Computed values

| Crystal | Space group | Case | Theory | Result | lab value |
|---|---|---|---|---|---|
| TiAl3 | I4/mmm | on the lattice of VAl3 | DFT-PBEsol | electronic DOS in a window of about ±0.2 eV centered on the Fermi energy 0.425 states/eV per atom; Fermi velocity averaged over the Fermi surface 4.590 10⁵ m/s; direction-averaged Drude plasma frequency 4.354 eV; Drude ħω_p (ab-plane component) 4.464 eV; free-carrier plasma energy in the c direction 4.124 eV; bulk resistivity × MFP, directional mean 13.63 10⁻¹⁶ Ω m² | - |
| alpha-Ti | P6$_{3}$/mmc, #194 | - | WC | mean atomic volume 16.8 Å³/atom | volume = 17.66 Å³/atom (diffraction) |